Calculated properties

1. CsRbIn2BrCl5 (No. 44): r²SCAN (remark: doubtful: it includes the strain energy of another functional's geometry) energy of formation -1.65 eV per atom
2. Mn2O3 (R-3c), spins alternating (10-10) planes: GGA-PBEsol volume 9.8 Å³ per atom [experiment: Mn2O3 (Ia-3): volume 10.44 Å³/atom (diffraction)]
3. HfZr3Si3Ge (Pm): GGA-PBE density 7.060 g/cm³, mean distance to the nearest neighbour 2.627 Å, lattice constant a 5.329 Å, lattice constant b 3.828 Å, lattice constant c 7.023 Å, β of the conventional cell 90.02 °
4. Cd5S3Se2 (Cm), +1.5% biaxial strain in the (001) plane: GGA-PBE longest distance from Cd to its first shell of neighbours 2.695 Å, strain normal to the (001) plane -1.822 %
5. Si2CGe (No. 31), -2.25% (001) biaxial strain: GGA-PBE volume 14.7 Å³ per atom
6. alpha-manganese telluride, +1.6% (0001) biaxial strain: WC net moment 0.00 μB per atom
7. MgMnO2 (No. 156): GGA-PBEsol (remark: not the ground state) energy of formation -2.07 eV per atom
8. Li2AuPtCd4 (No. 160): PET-OMAD-S (machine-learned potential) lowest optical phonon at the zone centre (negative if imaginary) 46.89 cm⁻¹
9. In5Ga3O12 (No. 1), ε_biax = +2% in the (001) plane, all other strains zero: GGA-PBE mean distance to the nearest neighbour 2.065 Å, shortest distance from In to its first shell of neighbours 2.168 Å, longest distance from In to its first shell of neighbours 2.407 Å
10. TaNb3N4 (No. 5), ordered C2 structure with 50% unlike-atom pairs: LDA (VWN) density of states within about 0.4 eV of the Fermi level 0.117 states/eV per atom
11. thorium dodecaboride (No. 225), under 2.5 GPa pressure: GGA-PBEsol (remark: without LO-TO splitting) top optical phonon 983 cm⁻¹
12. CuAu-ordered InGaP2: MACE-MPA-0 (machine-learned potential) volume 23.8 Å³ per atom
13. CrNbS2O10 (P4): r²SCAN (remark: doubtful: the cells may be in different spin or electronic states, so their differences needn't come from the stated change) density of states within about 0.4 eV of the Fermi level 0.212 states/eV per atom, spin polarisation near the Fermi level 36.11 %, largest spin moment on one atom 2.502 μB
14. GaSbSe2Te (R3m): PET-OMat-S+D3(BJ) (machine-learned potential) volume 25.2 Å³ per atom
15. ScInN2 (No. 166): AM05 theoretical band gap 1.83 eV
16. Zn2SSe (P3m1): SevenNet-l3i5 (machine-learned potential) energy of formation -0.75 eV per atom
17. In2GaTe2Se (No. 71), -1.5% [010] uniaxial strain: PBEsol+D3(BJ) density of states within about 0.2 eV of the Fermi level 0.391 states/eV per atom
18. InSbNi2O6 (No. 146), ε_biax = -3% in the (0001) plane, all other strains zero: GGA-PBEsol net moment 0.00 μB per atom
19. FePt2Ni (P4/mmm): PET-OMat-S (machine-learned potential) volume 13.7 Å³ per atom
20. InGaPAs (P3m1), -2% uniaxial strain along [0001]: GGA-PBE (remark: without LO-TO splitting) top optical phonon 334 cm⁻¹
21. Fe3Co2NbO8 (No. 5): PBE+U largest spin moment on one atom 4.260 μB
22. ScIn3O6 (No. 146), +2% [11-20] uniaxial strain: GGA-PBEsol (remark: doubtful) hole mass (harmonic mean over directions) 1.905 m_e
23. Bi4AsO4Br (C2/m): GGA-PBE volume 20.1 Å³ per atom
24. CdZnIn4O8 (No. 216): DFT-LDA theoretical smallest direct gap 1.245 eV